Calculated properties

| Formula | Space group | Case | Theory | Remark | Result | lab value |
|---|---|---|---|---|---|---|
| CuSnPTe | R3m | - | DFT-r2SCAN | - | D_calc 5.496 g/cm^3; average nearest-neighbor distance ⟨dNN⟩ 2.401 Å; cell parameter a 4.172 Å; c lattice constant 20.49 Å; P-site bond distance averaged over the first neighbor shell 2.223 Å | - |
| FeMn4 | I4/m | - | DFT-PBEsol | not the ground state; doubtful | D_calc 8.927 g/cm^3; average nearest-neighbor distance ⟨dNN⟩ 2.411 Å; cell parameter a 5.454 Å; c lattice constant 3.446 Å; Mn-site bond length averaged over the 12 nearest neighbours 2.440 Å | - |
| In3Al4P7 | R3m | - | DFT-r2SCAN | - | D_calc 3.502 g/cm^3; average nearest-neighbor distance ⟨dNN⟩ 2.403 Å; cell parameter a 3.999 Å; c lattice constant 68.74 Å; P-site bond length averaged over the 4 nearest neighbours 2.453 Å | - |
| Mn4ZnAl | Cmmm | - | DFT-r2SCAN | - | D_calc 7.615 g/cm^3; average nearest-neighbor distance ⟨dNN⟩ 2.384 Å; cell parameter a 3.923 Å; length of lattice vector b 8.837 Å; c lattice constant 3.926 Å; Zn-site bond length averaged over the 14 nearest neighbours 2.642 Å | - |
| YAuAl2 | Cmcm | - | DFT-r2SCAN | - | D_calc 7.304 g/cm^3; average nearest-neighbor distance ⟨dNN⟩ 2.723 Å; cell parameter a 4.409 Å; length of lattice vector b 10.30 Å; c lattice constant 6.804 Å; Au-site bond length averaged over the 9 nearest neighbours 2.812 Å | - |
| ZrPb | Cmcm | - | DFT-r2SCAN | - | D_calc 9.979 g/cm^3; average nearest-neighbor distance ⟨dNN⟩ 2.995 Å; cell parameter a 4.206 Å; length of lattice vector b 10.99 Å; c lattice constant 4.297 Å; Pb-site bond length averaged over the 9 nearest neighbours 3.124 Å | - |
| Sc6AsP2S3 | C2/m | - | DFT-r2SCAN | - | D_calc 3.743 g/cm^3; average nearest-neighbor distance ⟨dNN⟩ 2.620 Å; cell parameter a 6.484 Å; length of lattice vector b 11.23 Å; c lattice constant 6.496 Å; cell angle beta (conventional cell) 109.4 deg | - |
| V4Se3S5 | Cm | - | r2SCAN+D3(BJ) | - | D_calc 4.393 g/cm^3; average nearest-neighbor distance ⟨dNN⟩ 2.359 Å; cell parameter a 11.44 Å; length of lattice vector b 6.575 Å; c lattice constant 7.197 Å; cell angle beta (conventional cell) 122.9 deg | - |
| CuPt4 | Fmmm | - | DFT-r2SCAN | - | D_calc 19.25 g/cm^3; average nearest-neighbor distance ⟨dNN⟩ 2.688 Å; mean bond length at the Cu site for 12-fold coordination 2.679 Å | - |
| Hf2ZrGa3 | Cmmm | - | DFT-r2SCAN | - | D_calc 9.966 g/cm^3; average nearest-neighbor distance ⟨dNN⟩ 2.919 Å; cell parameter a 4.246 Å; length of lattice vector b 12.77 Å; c lattice constant 4.040 Å; Ga-site bond length averaged over the 12 nearest neighbours 2.957 Å | - |
| LaNiCu2 | R3m | - | DFT-r2SCAN | - | D_calc 7.515 g/cm^3; average nearest-neighbor distance ⟨dNN⟩ 2.533 Å; cell parameter a 4.151 Å; c lattice constant 14.43 Å; La-site bond length averaged over the 2 nearest neighbours 2.839 Å | - |
| BaCa5Sr2Ta4O18 | P-6 | - | DFT-r2SCAN | - | D_calc 5.616 g/cm^3; average nearest-neighbor distance ⟨dNN⟩ 2.074 Å; cell parameter a 5.730 Å; c lattice constant 15.85 Å; mean bond length at the Ba site for 6-fold coordination 2.803 Å; mean bond length at the Ca site for 6-fold coordination 2.433 Å | - |
| L12 HfPt3 | - | -0.75% biaxial strain in the (001) plane | DFT-r2SCAN | - | D_calc 19.87 g/cm^3; average nearest-neighbor distance ⟨dNN⟩ 2.812 Å; min. Hf–1NN distance 2.812 Å; longest Hf–neighbour distance in the first coordination sphere 2.833 Å; strain component in the direction normal to (001) 0.724 % | - |
| SrPtZn | P6_3/mmc | - | DFT-r2SCAN | - | D_calc 8.211 g/cm^3; average nearest-neighbor distance ⟨dNN⟩ 2.781 Å; cell parameter a 4.365 Å; c lattice constant 8.531 Å; Sr-site bond length averaged over the 12 nearest neighbours 3.302 Å | - |
| W6ZnSi | Pm-3 | - | DFT-r2SCAN | - | D_calc 16.57 g/cm^3; average nearest-neighbor distance ⟨dNN⟩ 2.532 Å; cell parameter a 4.931 Å; Zn-site bond length averaged over the 12 nearest neighbours 2.759 Å | - |
| Nb2B3 | Imm2 | - | DFT-r2SCAN | - | D_calc 6.750 g/cm^3; average nearest-neighbor distance ⟨dNN⟩ 2.015 Å; cell parameter a 3.080 Å; length of lattice vector b 3.223 Å; c lattice constant 10.81 Å; Nb-site bond distance averaged over the first neighbor shell 2.407 Å | - |
| RuRh3 | I4/mmm | - | DFT-r2SCAN | - | D_calc 12.46 g/cm^3; average nearest-neighbor distance ⟨dNN⟩ 2.679 Å; cell parameter a 3.789 Å; c lattice constant 7.607 Å; Rh-site bond length averaged over the 12 nearest neighbours 2.683 Å | - |
| ZnPb3O4 | Pmm2 | - | r2SCAN+rVV10 | - | D_calc 8.342 g/cm^3; average nearest-neighbor distance ⟨dNN⟩ 2.150 Å; cell parameter a 3.903 Å; length of lattice vector b 8.072 Å; Pb-site bond length averaged over the 4 nearest neighbours 2.321 Å | - |
| Cu4Hg2SiGeS8 | Pm | - | DFT-HSE06 | - | D_calc 5.287 g/cm^3; average nearest-neighbor distance ⟨dNN⟩ 2.266 Å; cell parameter a 6.315 Å; length of lattice vector b 7.681 Å; c lattice constant 6.557 Å; cell angle beta (conventional cell) 90.06 deg | - |
| Sc2In2YN5 | C2/m | - | DFT-r2SCAN | - | D_calc 6.337 g/cm^3; average nearest-neighbor distance ⟨dNN⟩ 2.271 Å; cell parameter a 10.76 Å; length of lattice vector b 3.301 Å; c lattice constant 8.064 Å; cell angle beta (conventional cell) 118.9 deg | - |
| ordered Cd0.5Hg0.5Te | Pmm2 | - | DFT-r2SCAN | - | D_calc 6.669 g/cm^3; average nearest-neighbor distance ⟨dNN⟩ 2.841 Å; cell parameter a 4.646 Å; length of lattice vector b 4.646 Å; c lattice constant 19.66 Å; Hg-site bond length averaged over the 4 nearest neighbours 2.846 Å | - |
| ScNb3 | P6_3/mmc | - | DFT-r2SCAN | - | D_calc 6.795 g/cm^3; average nearest-neighbor distance ⟨dNN⟩ 2.869 Å; cell parameter a 6.067 Å; c lattice constant 4.963 Å; Nb-site bond length averaged over the 12 nearest neighbours 3.024 Å | - |
| TiSnGe2O8 | Imm2 | - | DFT-r2SCAN | - | D_calc 5.914 g/cm^3; average nearest-neighbor distance ⟨dNN⟩ 1.900 Å; cell parameter a 6.401 Å; length of lattice vector b 6.451 Å; c lattice constant 5.981 Å; Ti-site bond length averaged over the 6 nearest neighbours 1.959 Å | - |
| CuScSn | P6_3mc | - | DFT-r2SCAN | - | D_calc 6.593 g/cm^3; average nearest-neighbor distance ⟨dNN⟩ 2.675 Å; cell parameter a 4.379 Å; c lattice constant 6.893 Å; Sc-site bond length averaged over the 14 nearest neighbours 3.132 Å | a = 4.388, c = 6.83 Å (powder and single-crystal XRD) |